Calculated properties

hexagonal MgCoOS in P63mc / r2SCAN+rVV10 / volume 14.1 Å³ per atom
ScZr4N4 in C2/m / r2SCAN meta-GGA / volume 13.3 Å³ per atom
hexagonal Nb2Ni3Ga in P63/mmc / r2SCAN meta-GGA / volume 13.3 Å³ per atom
TaCu3 in Pm-3m / r2SCAN meta-GGA / volume 13.4 Å³ per atom
CoIn8(PF6)7F6 in P-1 / r2SCAN meta-GGA / volume 14.8 Å³ per atom
YBi2Cu2O4Se2 in I4/mmm / r2SCAN+rVV10 / volume 16.6 Å³ per atom; vs measured: volume = 16.58 Å³/atom (diffraction)
cubic perovskite RbCaH3 / r2SCAN meta-GGA / volume 18.4 Å³ per atom; vs measured: volume = 18.80 Å³/atom (diffraction)
α-ZnP2O6 in C2/c / HSE06 hybrid DFT / volume 11.6 Å³ per atom; vs measured: volume = 11.31 Å³/atom (diffraction)
monoclinic Ga2Te3 in Cc / HSE06 hybrid DFT / volume 32.2 Å³ per atom
tetragonal Ga4SnSb2Te in I-4 / HSE06+D3 / volume 28.1 Å³ per atom
orthorhombic Mn2Co2GeSi in Pmc21 / r2SCAN meta-GGA / volume 12.5 Å³ per atom
Ba2PbO4 in Pbam / r2SCAN meta-GGA / volume 17.9 Å³ per atom; vs measured: Ba2PbO4 (I4/mmm): volume = 17.53 Å³/atom (diffraction)
Mg3WO6 in R-3 / r2SCAN+U / volume 10.9 Å³ per atom
tetragonal Nb5P4 in I4/m / r2SCAN meta-GGA / volume 17.9 Å³ per atom
orthorhombic KTiTaO5 in Pnma / DFT (PBEsol) / volume 14.0 Å³ per atom
tetragonal Al2MoO6 in P42/mnm / r2SCANh / volume 9.5 Å³ per atom